DFT results

Within PET-OMAD-S (machine-learned potential), Mg3Hg2ZnS6 (space group P3m1) is found to have a C44 of 14.38 GPa.
Nb2SiN (space group P4/mmm) was studied in PET-OMAD-S (machine-learned potential), where its C44 equals 51.26 GPa, its Poisson's ratio (Voigt–Reuss–Hill average) equals 0.318, its longitudinal sound speed in the polycrystalline material equals 6.683 km s⁻¹, its isotropic aggregate VS equals 3.454 km s⁻¹ and its θD^el equals 481.2 K.
Rb2AgBiCl6 (space group P4/mmm) was studied in PET-MAD-S 1.6 (machine-learned potential), where its C44 equals 3.50 GPa.
Within DFT (PBEsol), Cu2ZnGeTe4 (space group I-42m) is found to have a C44 of 33.01 GPa, a Poisson's ratio (Voigt–Reuss–Hill average) of 0.313, a longitudinal sound speed in the polycrystalline material of 3.814 km s⁻¹, an isotropic aggregate VS of 1.990 km s⁻¹ and a θD^el of 222.1 K.
Measurements on CuZn (Pm-3m) find a C44 of 82.2 GPa (beta-brass, single crystal, 298 K, ultrasonic pulsing) and a Poisson's ratio of 0.356 (298 K, adiabatic, Hill average of single-crystal elastic constants, ultrasonic). β-brass (CuZn) was studied in optB88-vdW, where its C44 equals 73.91 GPa and its Poisson's ratio (Voigt–Reuss–Hill average) equals 0.389.
Within CHGNet 0.3.0 (machine-learned potential), Li2TiMoO6 (space group R3) is found to have a C44 of 12.13 GPa, a Poisson's ratio (Voigt–Reuss–Hill average) of 0.342, a longitudinal sound speed in the polycrystalline material of 5.096 km s⁻¹, an isotropic aggregate VS of 2.500 km s⁻¹ and a θD^el of 376.1 K.
Within PET-MAD-S 1.6 (machine-learned potential), HgZnSe2 (space group P6_3mc) is found to have a C44 of 16.82 GPa, a Poisson's ratio (Voigt–Reuss–Hill average) of 0.335, a longitudinal sound speed in the polycrystalline material of 3.394 km s⁻¹, an isotropic aggregate VS of 1.690 km s⁻¹ and a θD^el of 190.4 K.
Within MACE-MPA-0 (machine-learned potential), InAuNiSn (space group P3m1) is found to have a C44 of 37.34 GPa, a Poisson's ratio (Voigt–Reuss–Hill average) of 0.337, a longitudinal sound speed in the polycrystalline material of 3.520 km s⁻¹, an isotropic aggregate VS of 1.744 km s⁻¹ and a θD^el of 213.4 K.
Experimentally, WSi2 (I4/mmm) has a Poisson's ratio of 0.15 (single crystal, ultrasonic pulse echo at room temperature) and a Debye temperature of 625 K (single crystal, from elastic constants, from pulse-echo elastic constants at room temperature). Within PET-OMAD-S (machine-learned potential), hexagonal WSi2 (space group P6222) is found to have a C44 of 126.7 GPa, a Poisson's ratio (Voigt–Reuss–Hill average) of 0.239, a longitudinal sound speed in the polycrystalline material of 6.305 km s⁻¹, an isotropic aggregate VS of 3.693 km s⁻¹ and a θD^el of 514.2 K.
Within MACE-MPA-0 (machine-learned potential), FeCoPt (space group I4mm) is found to have a C44 of 105.9 GPa, a Poisson's ratio (Voigt–Reuss–Hill average) of 0.315, a longitudinal sound speed in the polycrystalline material of 4.849 km s⁻¹, an isotropic aggregate VS of 2.520 km s⁻¹ and a θD^el of 355.9 K.
In4GaBi5 (space group R3m) was studied in PET-MAD-S 1.6 (machine-learned potential), where its C44 equals 15.55 GPa.
Within PET-OMAD-S (machine-learned potential), ZrMoN2 (space group R-3m) is found to have a C44 of 201.6 GPa, a Poisson's ratio (Voigt–Reuss–Hill average) of 0.365, a longitudinal sound speed in the polycrystalline material of 6.865 km s⁻¹, an isotropic aggregate VS of 3.162 km s⁻¹ and a θD^el of 481.2 K.
hcp Ag was studied in PET-OMAD-S (machine-learned potential), where its C44 equals 35.34 GPa.
TiSiC2 (space group P3m1) was studied in PET-OMAD-S (machine-learned potential), where its C44 equals 52.11 GPa.
Zn2SeTe (space group R3m) was studied in PET-OMat-S (machine-learned potential), where its C44 equals 19.82 GPa, its Poisson's ratio (Voigt–Reuss–Hill average) equals 0.294, its longitudinal sound speed in the polycrystalline material equals 3.846 km s⁻¹, its isotropic aggregate VS equals 2.077 km s⁻¹ and its θD^el equals 231.2 K.
Within PBE+D3(BJ), HfTiS4 (space group P-3m1) is found to have a C44 of 15.52 GPa and a Poisson's ratio (Voigt–Reuss–Hill average) of 0.202.